MACE-MPA-0 (machine-learned potential) gives V2Pd3 (I4/mmm, tetragonal) a modulus of rigidity (Hill average) of 65.67 GPa, a modulus of elasticity (Hill average) of 173.1 GPa, a C11 of 270.5 GPa, a C12 of 69.56 GPa, a C13 of 121.5 GPa and a C33 of 265.7 GPa.
r2SCAN meta-GGA predicts that the (100) surface plane of AlB2PAs2 (Imm2, orthorhombic) (d_slab = 3.5 Å) has an electron affinity (EA) of 4.01 eV.
r2SCAN meta-GGA gives the (100) surface plane of BaMnP (P4/nmm, tetragonal) (d_slab = 5.7 Å) a workfunction of 2.70 eV.
HSE03 gives Mn4BeSn7 (Cm, monoclinic) (pair in the close arrangement) a density of states within about 0.4 eV of the Fermi energy of 0.464 states/eV per atom, a spin polarization near the Fermi level of -33.48 %, a total spin moment ms of the cell of 26.87 μB and a highest spin magnetic moment among all atomic sites of 3.716 μB.
r2SCAN meta-GGA predicts that the (010) surface plane of InGaAlP3 (Cc, monoclinic) (d_slab = 17.8 Å) has a surface formation energy of 0.92 J/m².
DFT-LDA predicts that S substituting for O (site 2 of 4) in Na4GeO4 (sodium orthogermanate) (P-1, triclinic) (site fraction 1/16) (remark: doubtful: it includes the strain energy of another functional's geometry) has a ΔE_sub of 2.58 eV.
r2SCAN+rVV10 gives Ge substituting for Ga in CrGaSe3 (P-1, triclinic) (site fraction 1/6) a total spin moment ms of the cell of 17 μB and a highest spin magnetic moment among all atomic sites of 3.043 μB.
HSE06 hybrid DFT predicts that the (10-10) surface of ScGaN2 (R-3m) (5.4 Å film) has an ionisation energy of 3.96 eV.
HSE06 hybrid DFT predicts that the (100) surface plane of Zr2Sb (I4/mmm, tetragonal) (d_slab = 4.1 Å) has a density of states within about 0.2 eV of the Fermi energy of 0.982 states/eV per atom.
rVV10 predicts that an ultrathin sheet of TaPdNiTe3 (P2_1/m, monoclinic) (1-layer slab) has a workfunction of 4.69 eV.
r2SCAN meta-GGA predicts that the (100) surface plane of FeSb2O6 (P4_2/mnm, tetragonal) (d_slab = 9.4 Å) (remark: doubtful: the result may have an error that comes from the set-up or the analysis) has a highest spin magnetic moment among all atomic sites of 3.768 μB.
HSE06+D3(BJ) predicts that Cl substituting for S (site 1 of 3) in TaMoS3Se (Cm, monoclinic) (site fraction 1/18) (remark: doubtful: it includes the strain energy of another functional's geometry) has a ΔE_sub of -0.37 eV.
DFT (PBEsol) predicts that TiNb2Mn3 (P4/mmm, tetragonal) (remark: doubtful) has a highest spin magnetic moment among all atomic sites of 0.001 μB.
DFT (PBEsol) gives the (110) surface plane of Ag8In2Sn (C2/m, monoclinic) (d_slab = 8.1 Å) a density of states within about 0.2 eV of the Fermi energy of 0.341 states/eV per atom.
r2SCAN meta-GGA predicts that the (0001) surface plane of Ta2Mo5 (R-3m, rhombohedral) (d_slab = 19.3 Å) has a workfunction of 3.94 eV.
r2SCAN+SOC predicts that Cl substituting for O in AgCd2GaO4 (I-42m, tetragonal) (site fraction 1/16) has a density of states within about 0.4 eV of the Fermi energy of 0.050 states/eV per atom.
r2SCAN meta-GGA gives the (110) surface plane of Mg4Pd5Bi (P4/mmm, tetragonal) (d_slab = 9.1 Å) a theoretical band-gap energy of 0.00 eV.
r2SCAN meta-GGA gives the (10-11) surface plane of Ti2N (dititanium nitride) (P-31m, trigonal) (d_slab = 9.7 Å) an average nearest-neighbor distance ⟨dNN⟩ of 2.027 angstrom, a separation of the film's two opposite outermost atomic planes of 8.835 angstrom and a smallest interatomic separation of 1.946 angstrom.
r2SCAN meta-GGA gives a neutral interstitial H atom in MgNb2S4 (Pnnm, orthorhombic) (28 atoms per supercell, pure elements as reference) an energy of formation of 1.13 eV.
In the lab, bulk Ti2O3 (corundum, R-3c) shows a band gap of 0.1 eV (earlier experiment). DFT (PBEsol) gives the (11-20) surface plane of corundum-type titanium(III) oxide (d_slab = 10.1 Å) a theoretical band-gap energy of 0.00 eV.
r2SCAN meta-GGA predicts that S substituting for O (4-fold site) in Y6UO12 (R-3, rhombohedral) (site fraction 1/24) (remark: doubtful: it includes the strain energy of another functional's geometry) has a ΔE_sub of 4.30 eV.
DFT (PBEsol) predicts that the (100) surface plane of ordered PbSe0.75Te0.25 (Imm2, orthorhombic) (d_slab = 9.3 Å) has an electron affinity (EA) of 3.91 eV.
DFT (PBEsol) predicts that Ag4Cu (C2/c, monoclinic) has a heat of formation of 0.06 eV atom⁻¹.
HSE06+D3 gives LaSc3H4I8 (Imm2, orthorhombic) a theoretical band-gap energy of 2.88 eV.
HSE06 hybrid DFT gives Na substituting for K in K2P2O5F2 (C2/c, monoclinic) (site fraction 1/8) an a of 12.81 angstrom, a cell parameter along the b axis of 7.818 angstrom, a cell length c of 7.202 angstrom, an average distance from the impurity site to the 7 nearest atoms of 2.710 angstrom and a relative variation of the volume per atom of -2.111 %.
r2SCAN+D3(BJ)+SOC predicts that an ultrathin sheet of TaWS4 (Pmmn, orthorhombic) (1-layer slab) has a workfunction of 5.98 eV.
BEEF-vdW gives a neutral Hf vacancy (site 2 of 2) in Hf3PtSe8 (P-3m1) (36-atom cell, from the pure elements) (remark: doubtful: it includes the strain energy of another functional's geometry) an energy of formation of 6.87 eV.
r2SCAN meta-GGA gives O substituting for N in HgCoC4N4Se4 (P1, triclinic) (site fraction 1/8) a total spin moment ms of the cell of 5 μB and a highest spin magnetic moment among all atomic sites of 2.469 μB.
optB86b-vdW gives the (100) surface plane of Hf2TaGe2 (P4/mbm, tetragonal) (d_slab = 10.3 Å) a workfunction of 4.22 eV.
MACE-MPA-0 (machine-learned potential) gives a neutral Te vacancy defect in TiTe2 (titanium ditelluride) (R-3m, rhombohedral) (36-atom supercell, Ti-rich conditions) (remark: doubtful: it includes the strain energy of another functional's geometry) an energy of formation of 0.63 eV.
DFT (PBEsol) predicts that NbMn4P2 (P4_2/mnm, tetragonal) has a density of states within about 0.4 eV of the Fermi energy of 0.956 states/eV per atom, a modulus of rigidity (Hill average) of 131.3 GPa, a modulus of elasticity (Hill average) of 340.0 GPa, a C11 of 415.3 GPa, a C12 of 206.4 GPa and a C13 of 190.6 GPa.
DFT (PBEsol) gives a neutral P vacancy in Nb4GaC2P (P-6m2) (32-atom cell, from the pure elements) an energy of formation of 2.86 eV.